DFT results

SrCP2 (space group R-3m)
functional: PBEsol
V/N: 30 Å³/atom

Pt7Ag (space group Fm-3m)
functional: AM05
V/N: 15 Å³/atom

Ti2Co (space group I4/mmm)
functional: PET-OMat-S (machine-learned potential)
V/N: 14 Å³/atom
observed: Ti2Co (Fd-3m): volume 12.70 Å³/atom (diffraction)

La4Cu4O4SSe3 (space group P4mm)
functional: PBEsol
V/N: 17 Å³/atom

CrAl4 (space group Im-3m)
functional: vdW-DF3-opt1
V/N: 18 Å³/atom

ZrTa2 (space group Fd-3m)
functional: PBEsol
V/N: 20 Å³/atom

Zr4O2SbS (space group P-6m2)
functional: PBEsol
V/N: 16 Å³/atom

TbAgTe2 (space group P-42_1m), pressurized to 1.5 GPa
functional: PET-OMat-S (machine-learned potential)
V/N: 29 Å³/atom

isoferroplatinum (FePt3), -1.5% [110] uniaxial strain
functional: PBEsol
remark: not the ground state
V/N: 14 Å³/atom
observed: unstrained FePt3 (Pm-3m): volume 14.42 Å³/atom (diffraction)

half-Heusler LiMgBi
functional: LDA
V/N: 25 Å³/atom

In2Si2O7 (space group C2/m)
functional: HSE06
V/N: 12 Å³/atom
observed: volume 11.89 Å³/atom (300 K, diffraction)

Pt3Ag2Cu (space group P-3m1)
functional: r2SCAN
V/N: 15 Å³/atom

SrPtTeO6 (space group P312), -1.5% biaxial strain parallel to (0001)
functional: r2SCAN
V/N: 14 Å³/atom

GaAlBiSb (space group Cc)
functional: SOGGA
V/N: 30 Å³/atom

CdTl2Cl2 (space group I4/mmm)
functional: PBEsol
V/N: 34 Å³/atom

Ba2TaSnO6 (space group P4/mmm), pressurized to 8 GPa
functional: r²SCAN-L
V/N: 14 Å³/atom

TiNbNi2Zn2 (space group P-3m1), +2% [1-100] uniaxial strain
functional: HSE06
V/N: 14 Å³/atom

LaMgNi2Ga2 (space group P-3m1)
functional: HSE06
V/N: 18 Å³/atom

rock-salt indium arsenide, -1.5% [110] uniaxial strain
functional: r2SCAN
V/N: 23 Å³/atom
observed: unstrained InAs (F-43m): volume 27.79 Å³/atom (diffraction)

delta-gallium selenide (space group P6_3mc), +1% [1-100] uniaxial strain
functional: r²SCAN+D3(BJ)
V/N: 25 Å³/atom
observed: unstrained GaSe (P63mc): volume 24.41 Å³/atom (diffraction)

LiSeSbS (space group Pm)
functional: rev-vdW-DF2
V/N: 24 Å³/atom

TiZr2Ag (space group Cmmm)
functional: r2SCAN
V/N: 20 Å³/atom

AlGaO2Cl2 (space group Pmm2)
functional: LDA
V/N: 15 Å³/atom

sodium tetrafluoroaurate (space group I4/mcm)
functional: r²SCAN+D3(BJ)
V/N: 13 Å³/atom
observed: volume 13.90 Å³/atom (diffraction)